Computed values

## (001) theta-Al2O3 surface, film 21.9 angstroms in thickness
rigid-ion Morse (force field) results
surface energy per unit area: 2.47 J/m^2
expt.: Al2O3 (phase not stated): mean surface energy 0.905 J/m² (polycrystal)

## (110) cubic Ti surface (space group Fm-3m), film 11.5 angstroms in thickness
GGA-PBEsol results
vacuum work function: 3.39 eV
expt.: Ti (P63/mmc): work function 4.33 eV

## orthorhombic AgCu2Sn (space group Ama2)
PET-OMat-S (machine-learned potential) results
isotropic shear modulus μ (Hill approximation): 13.24 GPa
Young's modulus (Voigt–Reuss–Hill average): 37.89 GPa

## hexagonal NZr (space group P63/mmc), substitutional Hf on the Zr site, 12.5% Hf-doped
GGA-PBEsol results
density of electronic states g(E) within roughly 0.4 eV on either side of the Fermi level: 0.264 states/eV per atom

## trigonal Mo3S7SeV (space group P3m1)
LDA results
remark: doubtful: it includes the strain energy of another functional's geometry
formation energy from the elements: -1.03 eV atom⁻¹

## monoclinic MgO3Ti (space group C2/m)
GGA-PBEsol results
transverse acoustic velocity vT in polycrystalline form: 4.220 km/s
ΘD (elastic): 643.7 K
expt.: MgO3Ti (R-3): Debye temperature 687 K (from elastic constants, from the density and sound velocities measured by Liebermann); MgO3Ti (ilmenite structure, R-3): transverse speed of sound 4.49 km/s (polycrystal)

## trigonal As2Ga3InSb2 (space group P3m1), neutral antisite Sb on the As sublattice (next to 3 Ga and 1 In), referenced to the elemental phases, 32 atoms per supercell, biaxial ε∥ = +1.6% in (0001)
r²SCAN results
remark: doubtful: it includes the strain energy of another functional's geometry
E_f: 0.01 eV

## (100) orthorhombic ordered Hf0.5Ti0.5O2 surface (space group Pmma), film 7.8 angstroms in thickness
GGA-PBE results
ionization energy: 6.55 eV

## rhombohedral GeSbScTe4 (space group R3m), substitutional Mg on the Sb site, 1 in every 4 substituted
rVV10 results
density of electronic states g(E) within roughly 0.4 eV on either side of the Fermi level: 0.139 states/eV per atom

## WAu3 (space group Fm-3m)
GGA-PBEsol results
average volume per atom: 16.8 Å³/atom

## monoclinic Mg4SSe2Te (space group Cm), neutral S vacancy, 32-atom supercell, referenced to the pure elements
rSCAN results
remark: doubtful: it includes the strain energy of another functional's geometry
E_f: 4.77 eV

## cubic AlLaO3
r²SCAN results
calculated band gap: 4.01 eV
expt.: AlLaO3 (perovskite): band gap 5.6 eV (d-state bandgap)

## BaCuZnAs2 (space group I-4m2), Sr substituting for Ba, 1 in 5
GGA-PBE results
density of electronic states g(E) within roughly 0.4 eV on either side of the Fermi level: 0.395 states/eV per atom

## MgZnO2 (space group R3m), (11-20) surface, 6.5 Å film
rigid-ion Morse (force field) results
surface energy per unit area: 1.28 J/m^2

## orthorhombic Hg2S4SeZn3 (space group Imm2)
GGA-PBEsol results
me*: 0.07 m₀

## (10-10) hexagonal HfN surface (space group P63/mmc), film 5.5 angstroms in thickness
GGA-PBE results
remark: doubtful
density of electronic states g(E) within roughly 0.2 eV on either side of the Fermi level: 0.323 states/eV per atom

## KF (space group Fm-3m), (001) surface, 5.3 Å film
HSE results
calculated band gap: 6.62 eV
expt.: bulk KF (rocksalt, Fm-3m): band gap 10.7 eV

## orthorhombic AgIrRu2 (space group Pmmm), substitutional Pd on the Ru site, 6.25% Pd-doped
GGA-PBE results
unit cell dimension a: 2.725 Å
b-axis length: 3.890 Å
unit cell dimension c: 5.647 Å
average of the 12 shortest interatomic distances from the doping site: 2.795 Å
change in average atomic volume: 0.211 %

## cubic AgAuCd2 (space group Fm-3m), substitutional Zn on the Au site, 12.5% Zn-doped
r²SCAN results
density of electronic states g(E) within roughly 0.4 eV on either side of the Fermi level: 0.252 states/eV per atom

## tetragonal CoLaSi (space group P4/nmm)
r²SCAN results
density of electronic states g(E) within roughly 0.4 eV on either side of the Fermi level: 0.507 states/eV per atom
electron spin polarization in an energy window around EF: 28.17 %
largest local magnetic moment (spin contribution): 0.541 μ_B

## CTa, film with its surfaces parallel to the (001) planes, thickness ~9 Å, Nb replacing the outermost Ta atoms
GGA-PBE results
density of electronic states g(E) within roughly 0.2 eV on either side of the Fermi level: 0.412 states/eV per atom

## B6C3S2Se, substitutional Sb on the S site in a sheet, 1 in every 6 substituted
GGA-PBE results
remark: doubtful
vacuum work function: 4.05 eV

## (110) zinc-blende CSi surface, 13.9-Å-thick slab passivated with hydrogen
PBE+D3(BJ) results
CBM depth below vacuum: 3.39 eV

## TaNbC2 (space group P4/mmm), neutral Ta-on-Nb antisite, 32-atom cell
GGA-PBEsol results
density of electronic states g(E) within roughly 0.4 eV on either side of the Fermi level: 0.333 states/eV per atom

## tetragonal TaTe4 (space group P4/mcc)
GGA-PBEsol results
average volume per atom: 28.5 Å³/atom
expt.: TaTe4 (P4cc): volume 28.89 Å³/atom (diffraction)

## (001) cubic Fe surface (space group Fm-3m), film 5.5 angstroms in thickness
GGA-PBEsol results
vacuum work function: 4.91 eV
expt.: Fe (Im-3m): work function 4.4 eV ((001) face, approximate value)

## monoclinic As5Ga3In3P (space group Cm)
GGA-PBEsol results
mixing enthalpy with respect to R3m InGaAs2 and R3m InGaP2: 9.404 meV/atom

## InAl4P3As2 (space group R3m)
GGA-PBE results
calculated direct gap Eg,dir: 1.666 eV

## PbCdTe2 (space group Pmn21), (100) surface, 4.6 Å film
LDA results
CBM depth below vacuum: 4.28 eV

## (010) marcasite-type CuSe2 surface, film 6.1 angstroms in thickness
GGA-PBEsol results
surface energy per unit area: 0.23 J/m^2

## 10H-I2Pb, two-dimensional structure, 3L
GGA-PBEsol results
ionization energy: 6.30 eV

## C11b CuHf2, substitutional Ti on the Hf site, 1 in every 18 substituted
r²SCAN results
density of electronic states g(E) within roughly 0.4 eV on either side of the Fermi level: 0.554 states/eV per atom